Computed values

| Formula | Symmetry | System | Functional | Remark | Result | experiment |
|---|---|---|---|---|---|---|
| C₂CuN₂Se₂ | P2₁/c, no. 14 | on the lattice of C2HgN2Se2 | DFT (LDA) | - | theoretical band gap E_g 0.00 eV | - |
| O₂BrF | Cc, no. 9 | - | vdW-DF-cx | - | volume 14.6 Å³ per atom | - |
| Li₂NbVSe₄ | P6̄m2, no. 187 | - | DFT-r2SCAN | doubtful: the gap is so narrow that the bands may be inverted | conduction-band effective mass 0.96 m₀ | - |
| Y₆WO₁₂ | R3̄, no. 148 | - | DFT-PBEsol | - | volume 13.3 Å³ per atom | volume 13.45 Å³/atom (diffraction) |
| A15 V₃Pd | Pm3̄n, no. 223 | +1% uniaxial strain along [111] | PET-OMAD-S (machine-learned potential) | - | volume 13.4 Å³ per atom | unstrained V3Pd (Pm-3n): volume 14.07 Å³/atom (diffraction) |
| Nb3Ru4Ge4 | Immm | - | DFT-r2SCAN | - | ρ 9.403 g/cm3; average distance from each atom to its closest neighbor 2.502 Å; lattice parameter a 3.883 Å; b 6.844 Å; lattice parameter c 12.94 Å; average of the 10 shortest interatomic distances from the Ru site 2.693 Å | - |
| AgNaIn2Te4 | I-42m | - | DFT-PBEsol | doubtful: the gap is so narrow that the bands may be inverted | hole effective mass m_h* harmonically averaged over directions 0.142 m₀ | - |
| Fe3CoPtNi7 | Pmmm | +0.5% biaxial strain in the (001) plane | DFT-PBEsol | - | first-shell Fe bond distance (max.) 2.567 Å; ε_zz (z normal to the (001) plane) -0.592 % | - |
| CO₂ | P4₂/mnm, no. 136 | at 1.5 GPa | r²SCAN+D3(BJ) | - | volume 12.5 Å³ per atom | CO2 (Pa-3) at ambient pressure: volume 14.82 Å³/atom (150 K, diffraction) |
| Ti₆Pb₂O | P3̄m1, no. 164 | - | DFT-PBEsol | - | lattice parameter a 5.936 Å; lattice parameter c 4.760 Å; ρ 8.205 g/cm3; average distance from each atom to its closest neighbor 2.273 Å | - |
| Hf₂NbAl | Cmcm, no. 63 | -1% uniaxial strain along [001] | TASK | - | average DOS within approximately ±0.2 eV of the Fermi level 0.685 states/eV per atom | - |
| RbBaCl₃ | P4/mbm, no. 127 | - | vdW-DF-cx | doubtful | hole effective mass m_h* harmonically averaged over directions 2.540 m₀ | - |
| hexagonal close-packed Sn | - | - | DFT (LDA) | doubtful: it includes the strain energy of another functional's geometry | structural energy difference relative to the I4/mmm form 5.95 meV/atom | - |
| IrAl₂ | Fm3̄m, no. 225 | +2% uniaxial strain along [111] | WC | - | theoretical band gap E_g 0.00 eV | - |
| Ba₃SiSe | Imma, no. 74 | - | MACE-MPA-0+D3(BJ) (machine-learned potential) | without LO-TO splitting | maximum zone-center phonon frequency (no LO-TO splitting) 222 cm⁻¹ | - |
| GaNCl | C2/m, no. 12 | - | HSE06+BSE | - | ground-state direct-exciton binding energy 0.635 eV; energy of the lowest optically active exciton 3.214 eV; refractive index at 589 nm including excitonic effects 2.268 | - |